Computed values

Within r²SCANh, 2H-silicon is found to have a volume of 20.1 Å³ per atom. When Si (Fd-3m) is measured, the volume is 20.02 Å³/atom (298 K, diffraction).

Within OFR2, PdFe4V (space group F-43m) (remark: doubtful) is found to have a volume of 12.0 Å³ per atom.

MgNiGe (space group P4/nmm) was studied in MACE-MPA-0 (machine-learned potential), where its volume equals 16.1 Å³ per atom. In the lab, MgNiGe (Pnma) shows a volume of 15.25 Å³/atom (293 K, diffraction).

AlTlCu2S4 (space group I-4) was studied in r²SCAN, where its volume equals 20.2 Å³ per atom.

VNbTi4Si4 (space group P4/m) was studied in rMS-RPBEl, where its volume equals 15.1 Å³ per atom.

Within PET-OMat-S+D3(BJ) (machine-learned potential), GaSb3SeTe5 (space group Pm) is found to have a volume of 29.4 Å³ per atom.

Within PBEsol, PdNiSi4 (space group R-3m) is found to have a volume of 14.5 Å³ per atom.

AlTa8 (space group I4/mmm) was studied in PET-OMat-S (machine-learned potential), where its volume equals 18.0 Å³ per atom.

Within vdW-DF-C09, NiAu3 (space group P63/mmc) is found to have a volume of 15.6 Å³ per atom.

Mo5Sc (space group C2/m) was studied in WC, where its volume equals 16.0 Å³ per atom.

Within PBEsol, Cd4Sr (space group I4/mmm) is found to have a volume of 25.7 Å³ per atom.

Within r²SCAN, Zn2Mg3O5 (space group C2/m) is found to have a volume of 9.5 Å³ per atom.

Zr3HfCN3 (space group Pm-3m) was studied in PBEsol, where its volume equals 11.9 Å³ per atom.

Within optB88-vdW, GeBiSe3 (space group P-31m) is found to have a volume of 29.2 Å³ per atom.

Al2GaAuLa (space group Imm2) was studied in PBEsol, where its volume equals 20.3 Å³ per atom.

Al2GaSb3 (space group Imm2) was studied in r²SCAN, where its volume equals 29.3 Å³ per atom.